DFT results

CrPt12Zn3 (P4/mmm), -1.5% (001) biaxial strain | r2SCAN+rVV10 | calculated band gap: 0.0 eV
Pt2FeSi (Fmmm) | PBEsol+DMFT | calculated band gap: 0.0 eV
PtNi2Si6 (I4/mmm) | DFT (LDA) | calculated band gap: 0.0 eV
perovskite YScO3, +0.5% [100] uniaxial strain | DFT-r2SCAN | calculated band gap: 5.0 eV [measured: YScO3 (amorphous): band gap 6.0 eV (film)]
Fe2Co2Pd4As3P (Fmm2), +1.2% shear, axes [010] and [001] | DFT-HSE06 | calculated band gap: 0.0 eV
Au2InSb (P4/mmm) | PBEsol+D3(BJ) | calculated band gap: 0.0 eV
HfSc2Ga4 (Immm), lattice fixed to that of HfTi2Ga4 | DFT-HSE06 | calculated band gap: 0.0 eV
Na2MnSnSe4 (I-4), +2.4% [001] uniaxial strain | DFT-PBEsol | calculated band gap: 0.8 eV
MgCd3Te4 (R3m) | DFT-HSE06 | calculated band gap: 1.8 eV
PuCo2 (Fd-3m) | optPBE-vdW | calculated band gap: 0.0 eV
RuF2Br2 (Cmmm) | HISS (remark: not the ground state) | calculated band gap: 2.5 eV
MgZn2Cl6 (C2/m), -2.25% equibiaxial strain in (001), other strain components zero | DFT-HSE06 | calculated band gap: 6.0 eV
Pb4Si7C (P3m1) | DFT-HSE06 | calculated band gap: 0.0 eV
BiIn2SbTe6 (Cm) | rev-vdW-DF2 | calculated band gap: 0.0 eV
Ba3CaSe4 (P4/mmm) | DFT-HSE06 | calculated band gap: 2.8 eV
ZrP (P6_3/mmc), lattice fixed to that of NpP | DFT-HSE06 | calculated band gap: 0.0 eV
CsPrS2 (R-3m), under an applied pressure of 1 GPa | HISS | calculated band gap: 0.0 eV
MgZnSe2 (R3m) | DFT-HSE06 | calculated band gap: 2.7 eV
Cs2USe4 (I4/mmm) | r2SCANh | calculated band gap: 0.9 eV
AgCu (P4/mmm), -0.75% [110] uniaxial strain | OFR2 | calculated band gap: 0.0 eV
Hf2Rh3 (I4/mmm) | PBEsol+SOC | calculated band gap: 0.0 eV
Pb2Cd6Se7S (Cm) | MS0 | calculated band gap: 0.3 eV
Mg3STe2 (Imm2) | DFT-PBEsol | calculated band gap: 1.9 eV
paraelectric LiTaO3 | DFT-PBEsol | calculated band gap: 3.3 eV [measured: LiTaO3 (R3c): band gap 4.6 eV]
Ag2CoGeSe4 (Pmn2_1), +−+− spin arrangement | DFT-r2SCAN | calculated band gap: 0.5 eV
Cd3Zn2Te5 (Cm) | DFT-HSE06 (remark: doubtful: the k-mesh, or the interpolation on it, may be too coarse) | calculated band gap: 1.7 eV [measured: Zn0.40Cd0.60Te (alloy, F-43m): band gap 1.84 eV (film, 4.5 K, exciton photoluminescence plus binding energy)]
CoAl3 (P6_3/mmc) | HSE12s | calculated band gap: 0.0 eV
ZnGa2S2TeSe (P1) | DFT (LDA) | calculated band gap: 1.3 eV
Ba2HgAs2 (Cmc21), -2.4% biaxial strain in the (001) plane, other dimensions held | DFT-HSE06 | calculated band gap: 0.7 eV
SbS (C2/m) | r2SCAN+D3(BJ) | calculated band gap: 0.0 eV
CoCuAl (P3m1) | DFT-r2SCAN | calculated band gap: 0.0 eV
PbGe7SeTe7 (Cm), -4.5% uniaxial strain along [100], other dimensions held | DFT-r2SCAN | calculated band gap: 0.4 eV